orthorhombic SnTiBa2O6 (space group Pmm2), +1.5% (001) biaxial strain | DFT-PBE | maximum first-shell Ti–neighbour separation r_max: 2.086 Å | lattice strain perpendicular to the (001) planes: -1.237 %
orthorhombic CuCdMgO3 (space group Cmcm) | DFT-PBEsol | enthalpy of formation: -1.39 eV/atom
half-Heusler TaFeSb (space group F-43m), +1% biaxial strain in the (001) plane | GLLB-SC (remark: doubtful) | electron effective mass: 0.38 mₑ
RuCo2NiSi8 (space group R3m), +2% biaxial strain in the (10-10) plane, other dimensions held | DFT-PBE | mean nearest-neighbor separation: 2.344 Å | shortest center-to-vertex distance in the Si coordination polyhedron: 2.286 Å | maximum first-shell Si–neighbour separation r_max: 2.819 Å
antiperovskite GaCr3N | DFT-r2SCAN (remark: without LO-TO splitting) | highest Γ-point phonon frequency: 696 1/cm
cubic ZnO (zinc oxide) (space group F-43m) | WC | calculated band-gap energy: 0.82 eV; vs experiment: band gap = 3.27 eV (zinc blende)
Zr2Hf3 (space group R-3m) | DFT-PBEsol | electronic density of states near the Fermi level (within about 0.2 eV): 1.710 states/eV per atom
MnO (space group R-3m), -1.5% biaxial strain in the (0001) plane, other dimensions held | DFT-PBEsol | mean nearest-neighbor separation: 2.162 Å | shortest center-to-vertex distance in the O coordination polyhedron: 2.162 Å | maximum first-shell O–neighbour separation r_max: 2.162 Å
trigonal SnPb2Se3 (space group P-3m1), pressure: 3 GPa | DFT-r2SCAN | mean atomic volume: 27.3 A^3/atom
NaAuCo2O3 (space group P212121) | DFT-r2SCAN | maximum local spin moment: 2.550 μ_B
trigonal Zn2SnSe2Te (space group P-3m1) | SevenNet-l3i5 (machine-learned potential) | C44: 22.38 GPa | Poisson's ratio (Voigt–Reuss–Hill average): 0.344 | polycrystalline longitudinal sound velocity: 3.538 km s⁻¹ | polycrystalline transverse sound velocity: 1.724 km s⁻¹ | θ_D from elastic constants: 201.6 K
hexagonal indium nitride | HSEsol | calculated band-gap energy: 0.50 eV; vs experiment: band gap = 0.69 eV
monoclinic SbGaSe2Te (space group Cm), -1% (100) biaxial strain | PBE+D3(BJ) | lattice parameter a: 19.11 Å | unit cell dimension b: 3.894 Å | length of lattice vector c: 6.844 Å | ρ: 6.261 g/cc | mean nearest-neighbor separation: 2.737 Å | shortest center-to-vertex distance in the Se coordination polyhedron: 2.572 Å
orthorhombic SnCdMg2Se4 (space group Pmm2) | vdW-DF | enthalpy of formation: -0.63 eV/atom
B3Sb2As (space group Imm2), -1.5% biaxial strain in the (001) plane | DFT-PBEsol (remark: doubtful) | low-frequency dielectric constant: 11.5
orthorhombic AuLiS (space group Fddd), +1% (100) biaxial strain | DFT-PBE | mean atomic volume: 19.6 A^3/atom; vs experiment: unstrained AuLiS (Fddd): volume = 18.69 Å³/atom (153 K, diffraction)